## Co2WVZr2Si4 (C222)
PBEsol+DMFT results
theoretical band-gap energy: 0.00 eV

## Rb3ICl2F6 (C2/m)
HSE06 results
theoretical band-gap energy: 4.31 eV

## α-Ta2C, +0.8% biaxial strain in the (11-20) plane
r2SCAN+SOC results
theoretical band-gap energy: 0.00 eV
experimental value: unstrained Ta2C (P-3m1): band gap 0 eV (a metal, no gap)

## LaMo2Si2C (P4/mmm), +2.4% uniaxial strain along [110]
vdW-DF3-opt2 results
theoretical band-gap energy: 0.00 eV

## Na2ClI (I-42d)
DSH results
theoretical band-gap energy: 6.82 eV

## Al3CdN (Pm-3m), on the lattice of CdSc3N
PBEsol results
theoretical band-gap energy: 0.00 eV

## B4CO4 (I-4), at 2.5 GPa
PBEsol results
theoretical band-gap energy: 5.27 eV

## Ag2PdBa (R-3m)
BEEF-vdW results
theoretical band-gap energy: 0.00 eV

## Cs2GeCl5Br (I4mm), +1.6% uniaxial strain along [110]
PBEsol results
theoretical band-gap energy: 1.70 eV

## SrIrO3 (Imma)
rMGGAC results
theoretical band-gap energy: 0.00 eV
experimental value: SrIrO3 (Pnma): band gap 0 eV (a metal, no gap)

## Mg2GeSiN4 (I-4)
HSE06 results
theoretical band-gap energy: 4.78 eV

## InScS2 (R-3m)
HSE03 results
theoretical band-gap energy: 0.68 eV